Simulation summary

[MS2] Ca₂N in R3̄m, external pressure of 3 GPa: mean atomic volume = 22.4 Å³ per atom; vs measured: Ca2N (R-3m) at ambient pressure: volume 24.02 Å³/atom (298 K, diffraction)
[r2SCAN meta-GGA] PtHgIn in P3m1, biaxially strained by -2.4% in the (0001) plane: mean atomic volume = 21.8 Å³ per atom
[r2SCAN meta-GGA] ScAlN₂ in P3m1, external pressure of 20 GPa: mean atomic volume = 10.7 Å³ per atom
[MEAM (force field)] MnFe2Ni9 in Cmmm, -1.5% biaxial strain in the (100) plane: mean atomic volume = 11.1 Å³ per atom
[DFT (PBEsol)] Ni₄GeSi₃ in Pm, biaxially strained by +1.2% in the (001) plane: mean atomic volume = 12.3 Å³ per atom
[DFT-LDA] AgCu5Sn2 in Pm, -0.5% biaxial strain in the (001) plane: mean atomic volume = 14.1 Å³ per atom
[PET-OMAD-S (machine-learned potential)] In₂AlAs₃ in P3̄m1: mean atomic volume = 21.1 Å³ per atom
[DFT (PBEsol)] V₆AlSiC₄ in P6̄m2: mean atomic volume = 10.5 Å³ per atom
[DFT (PBEsol)] C49 TiSi₂ in Cmcm: mean atomic volume = 13.9 Å³ per atom; vs measured: TiSi2 (Fddd): volume 14.14 Å³/atom (diffraction)
[PET-OMat-S (machine-learned potential)] WGeSiO₆ in P2: mean atomic volume = 16.8 Å³ per atom
[EAM (force field)] FeCo₂Ni₃ in P2/m, biaxially strained by +1% in the (001) plane: mean atomic volume = 11.2 Å³ per atom
[r2SCAN meta-GGA] SrCaTi₂O₆ in P4mm, biaxially strained by +1.2% in the (001) plane (remark: doubtful): mean atomic volume = 11.9 Å³ per atom
[MACE-MPA-0+D3(BJ) (machine-learned potential)] 8H-SiC in P63mc, -0.75% uniaxial strain along [11-20]: mean atomic volume = 10.3 Å³ per atom; vs measured: unstrained SiC (8-layer polytype, P63mc): volume 10.34 Å³/atom (diffraction)
[DFT (PBE)] V in Im3̄m, biaxially strained by +1.5% in the (110) plane: mean atomic volume = 13.6 Å³ per atom; vs measured: unstrained V (Im-3m): volume 13.72 Å³/atom (diffraction)
[MACE-MPA-0 (machine-learned potential)] Nb₄ZrN₅ in R3̄m: mean atomic volume = 11.3 Å³ per atom
[RPBE] Cu₂InAlO₄ in C2/m, biaxially strained by -0.5% in the (001) plane: mean atomic volume = 12.6 Å³ per atom
[DFT (PBEsol)] Yb₂SO in P4/mmm, biaxially strained by -2% in the (001) plane: mean atomic volume = 16.9 Å³ per atom
[MACE-MPA-0 (machine-learned potential)] zinc-blende CdS: mean atomic volume = 26.3 Å³ per atom; vs measured: volume 24.81 Å³/atom (diffraction)
[DFT (PBE)] AgAl in R3̄m, +1.6% uniaxial deformation along [0001]: mean atomic volume = 17.1 Å³ per atom
[DFT (PBE)] Si₄Ge₂CSn in P3m1, P3m1 configuration, 31% heteroatomic pairs: mean atomic volume = 20.3 Å³ per atom
[DFT (PBEsol)] InAlAsSb in Pmm2, biaxially strained by -0.5% in the (001) plane: mean atomic volume = 29.0 Å³ per atom
[PET-OMat-S (machine-learned potential)] Nb₃Co in Pm3̄n: mean atomic volume = 16.5 Å³ per atom
[r²SCAN+D3(BJ)] SnMgO₂ in P4mm: mean atomic volume = 17.3 Å³ per atom
[PBE+D3(BJ)] PbZnTe₂ in P6̄m2: mean atomic volume = 36.1 Å³ per atom
[DFT (PBE)] SnSi₃ in P4̄m2: mean atomic volume = 23.9 Å³ per atom
[PET-OMat-S (machine-learned potential)] SnGe₃ in P3m1, biaxially strained by +1.6% in the (0001) plane: mean atomic volume = 27.8 Å³ per atom
[PET-OMat-S (machine-learned potential)] RuPtGeSi in P2₁, biaxially strained by +1.5% in the (010) plane: mean atomic volume = 14.6 Å³ per atom
[DFT (PBEsol)] K₂ZrMoO₆ in P4/mmm, external pressure of 6 GPa: mean atomic volume = 12.7 Å³ per atom
[r2SCAN meta-GGA] RbCa₄AsO₃ in P6̄m2: mean atomic volume = 24.5 Å³ per atom
[PBE+D3] Mg3Zn4O7 in R3m, R3m order with 43% unlike pairs: mean atomic volume = 12.2 Å³ per atom
[PBE+D3(BJ)] W₃VS₈ in Pmm2, -1.6% uniaxial deformation along [100]: mean atomic volume = 16.9 Å³ per atom
[DFT (PBE)] AlW₃ in Fm3̄m: mean atomic volume = 15.8 Å³ per atom